Computed values

## orthorhombic Pd3Si [Pnma]
BLYP results
formation energy: -0.5 eV/atom
experiment: formation enthalpy = -252.3 kJ/mol, or -0.65373 eV/atom

## C15 Laves phase CeIr2
rVV10 results
net spin moment: 0.0 μB per atom

## cubic C [Fd-3m]
PET-OMAD, harmonic, on a structure that the potential relaxed and DFT didn't results
remark: without LO-TO splitting
highest phonon wavenumber at q = 0 (without LO–TO splitting): 1279 cm-1
experiment: highest zone-centre phonon = 1332 cm⁻¹ (diamond, single crystal, T2g, Raman)

## chalcopyrite GeP2Zn
r2SCANh results
c33: 139 GPa
c44: 72.5 GPa
c66: 71.0 GPa

## D022 Pt3V [I4/mmm]
PBEsol results
formation energy: -0.5 eV/atom
experiment: formation enthalpy = -110 kJ/mol, or -0.284 eV/atom (direct synthesis calorimetry at 1473 K)

## zinc-blende CuF
PBE0 results
cell volume per atom: 14 Å³ per atom

## tetragonal B8Cd12Ge17O58 [P-4]
optB88-vdW results
cell volume per atom: 11 Å³ per atom
experiment: volume = 11.02 Å³/atom (293 K, diffraction)

## tetragonal OTeTh [P4/nmm], on the r2SCAN structure
DD-RSH-CAM with spin-orbit coupling results
remark: it relaxed far from the starting structure
theoretical E_g^dir: 1.22 eV
experiment: optical gap = 1.45 eV (at an unstated temperature, by optical absorption, on a single crystal)

## famatinite-type Cu3SbSe4
PBE0 results
bulk modulus B: 60 GPa

## Zn3In2S6 [P3m1]
PBE0 results
theoretical electronic band gap: 1.4 eV
experiment: band gap = 2.74 eV (powder, diffuse reflectance)

## monoclinic O4WZn [P2/c]
rVV10 results
modulus of elasticity in shear (isotropic): 50.0 GPa
tensile modulus (isotropic): 135 GPa
polycrystalline Poisson's ratio ν: 0.347
c11: 217 GPa
c12: 104 GPa
c13: 113 GPa

## cubic SeZn
rVV10 results
cell volume per atom: 24 Å³ per atom
experiment: volume = 22.76 Å³/atom (diffraction)

## Cu2ZnSiS4 [Pmn21]
r2SCAN results
cohesion energy: 3.90 eV/atom

## trigonal As2Mn2Zn [P-3m1]
PBE0 results
theoretical electronic band gap: 1.8 eV

## AlN3Ti4 MAX phase
r2SCAN results
c11: 438 GPa
c33: 395 GPa

## AlSb [F-43m]
LDA results
modulus of elasticity in shear (isotropic): 30.3 GPa
tensile modulus (isotropic): 77.1 GPa
polycrystalline Poisson's ratio ν: 0.272
c11: 84.4 GPa
c12: 42.5 GPa
c13: 42.5 GPa
experiment: shear modulus = 32.5 GPa (isotropic average), Young's modulus = 83 GPa (polycrystal, 298 K), Poisson's ratio = 0.33 (zincblende), C11 = 87.7 GPa (cubic), C12 = 44.3 GPa (cubic ZnS structure)

## hexagonal Co3V [P63/mmc]
LAK results
formation energy: 0.1 eV/atom

## ThRh3 [Pm-3m]
optB86b-vdW results
net spin moment: 0.0 μB per atom

## spinel CdCr2Se4 [Fd-3m]
HSE06+D3 results
remark: D3 may have made this false
m_spin(Cr): 2.98 μ_B

## tetragonal Ag2Cs2S4Ti [P42/mcm]
LAK results
theoretical electronic band gap: 2.0 eV
experiment: band gap = 2.44 eV (optical absorption)

## orthorhombic Se5SnSr2 [P21212]
revPBE+D3 results
lattice parameter along the a axis: 12.070 Å
unit cell dimension b: 16.328 Å
unit-cell parameter c: 8.442 Å
experiment: a = 12.028, b = 16.541, c = 8.611 Å (293 K, diffraction, on the paper's own axes)

## YNiSb [F-43m]
PBE results
cell volume per atom: 21 Å³ per atom
experiment: volume = 20.96 Å³/atom (diffraction)

## marcasite-type FeSe2 [Pnnm]
r2SCAN+rVV10 results
net spin moment: 0.0 μB per atom

## PdSn2 [I41/acd]
rVV10 results
cell volume per atom: 23 Å³ per atom
experiment: volume = 21.37 Å³/atom (diffraction)